Calculated properties

Ta3Nb2N5 [P-6m2], neutral Ta-on-Nb antisite, 40-atom cell, from the pure elements by DFT (r2SCAN) => defect formation energy -0.01 eV
Na3BaCa2Sb2Bi [Amm2] by HSE12s (remark: doubtful: it includes the strain energy of another functional's geometry) => energy relative to the composition-weighted average of Na3Ba3Sb2Bi and Na3Ca3Sb2Bi in their P-62m forms 4.434 meV atom⁻¹
YHfSb [P4/nmm], neutral antisite yttrium on the hafnium sublattice (Y_Hf), 24-atom cell by DFT (r2SCAN) => D(E) averaged from about 0.4 eV below to about 0.4 eV above E_F 0.703 states/eV per atom
LiScC2O6 [R-3] by hybrid DFT (HSE06) => theoretical widest band gap in the vicinity of the Fermi level 6.007 eV, theoretical energy gap between occupied and unoccupied states 6.007 eV
AlGaS2Se [Cc] by r²SCAN-L => E_form -0.95 eV per atom
BaPb3V2O8 [Amm2] by DFT-PBEsol => D(E) averaged from about 0.4 eV below to about 0.4 eV above E_F 0.305 states/eV per atom, spin polarization around the Fermi energy 77.73 %, max. atomic spin moment m_s 0.711 μ_B
TiMnO4 [P2/c], neutral Ti vacancy, 24-atom cell by DFT (r2SCAN) (remark: not the ground state) => net spin magnetisation per cell 8 μ_B, max. atomic spin moment m_s 2.412 μ_B
chalcopyrite CuInS2 [I-42d] by WC => theoretical energy gap between occupied and unoccupied states 0.018 eV
WMoO6 [Pm], sheet, 2 layers by LAK (remark: doubtful) => E_vac − E_VBM 9.22 eV
CsO4Br [I41/amd] by DFT (r2SCAN) => cell volume per atom 20.2 Å^3/atom [experiment: volume = 20.42 Å³/atom (diffraction)]
LiScPdSn(110) [F-43m], 9.1 Å film by DFT-PBEsol => work function Φ 3.02 eV
Zr4NbAu3 [P4/mmm], gold-site indium (In_Au) (8-fold site), 1 in 12 by PET-MAD-S 1.6 (machine-learned potential) => substitution energy 0.38 eV
Ga8PAs5Sb2 [Pmm2], arsenic-site germanium (Ge_As) (site 2 of 3), 1 in 10 by DFT (r2SCAN) => substitution energy 1.25 eV
MgLaAu2Zn2 [P-3m1] by AM05 => D(E) averaged from about 0.2 eV below to about 0.2 eV above E_F 0.591 states/eV per atom
YSnSi [Fdd2] by DFT (r2SCAN) => D(E) averaged from about 0.4 eV below to about 0.4 eV above E_F 0.378 states/eV per atom
UPdCu4 [F-43m] by HISS => theoretical widest band gap in the vicinity of the Fermi level 0.343 eV, theoretical energy gap between occupied and unoccupied states 0.343 eV
HgZn3Te4 [P1], Sb substituting for Te (site 4 of 4), 1 in 16 by r²SCAN+D4 => theoretical widest band gap in the vicinity of the Fermi level 1.063 eV, theoretical energy gap between occupied and unoccupied states 0.000 eV
Cd3Hg2Se4Te [P1], mercury-site copper (Cu_Hg) (next to 2 Se and 2 Te), 1 in 6 by hybrid DFT (HSE06) (remark: doubtful) => net spin magnetisation per cell 0.500 μ_B, max. atomic spin moment m_s 0.136 μ_B
FeIr3Zn2 [Cmmm] by hybrid DFT (HSE06) => D(E) averaged from about 0.4 eV below to about 0.4 eV above E_F 0.292 states/eV per atom, spin polarization around the Fermi energy 7.55 %, max. atomic spin moment m_s 3.646 μ_B
Cs4AlGa3H8 [Cm] by DFT (r2SCAN) => harmonic average of the effective mass of holes over crystal directions 0.264 m_e, energy relative to the composition-weighted average of CsAlH2 and CsGaH2 in their Cmcm forms -3.425 meV atom⁻¹
Sr2La2O5 [Cmce], lanthanum-site hafnium (Hf_La), 1 in 8 by N12-SX => theoretical widest band gap in the vicinity of the Fermi level 3.366 eV, theoretical energy gap between occupied and unoccupied states 1.365 eV, net spin magnetisation per cell 1 μ_B, max. atomic spin moment m_s 0.273 μ_B
PbFe2P4O14 [P-1] by DFT (r2SCAN) (remark: not the ground state) => max. atomic spin moment m_s 4.130 μ_B
Ti3Ru2Cu [P4/mmm] by DFT (r2SCAN) => cell volume per atom 14.4 Å^3/atom
La6SeSO6 [R3] by B3LYP => theoretical E_gap 1.25 eV
HfIrGe [Pnma] by optB88-vdW => D(E) averaged from about 0.4 eV below to about 0.4 eV above E_F 0.531 states/eV per atom
Y8CP3S4 [R-3m], neutral yttrium self-interstitial (Y_i), 32-atom cell by r²SCAN+SOC => D(E) averaged from about 0.4 eV below to about 0.4 eV above E_F 0.349 states/eV per atom
half-Heusler MgPdSb(110), 6.6 Å film by hybrid DFT (HSE06) => work function Φ 4.36 eV
TiSi3TaC5 [P3m1], tantalum-site molybdenum (Mo_Ta), 1 in 4 by BEEF-vdW => D(E) averaged from about 0.4 eV below to about 0.4 eV above E_F 0.196 states/eV per atom
Lu3TeSe2H3 [R32] by DFT-PBEsol => ε_s 15.7
Sc3Hf2NbN6 [C2/m], (010) surface, 9.4 Å film by DFT (r2SCAN) => D(E) averaged from about 0.2 eV below to about 0.2 eV above E_F 0.572 states/eV per atom
LaGaSe2(010) [Pmc21], 11.6 Å film by hybrid DFT (HSE06) => electron affinity χ 2.63 eV
ScZr2InN [P4/mmm], neutral antisite scandium on the zirconium sublattice (Sc_Zr), 30-atom cell, from the pure elements by r²SCAN+rVV10 => defect formation energy -0.61 eV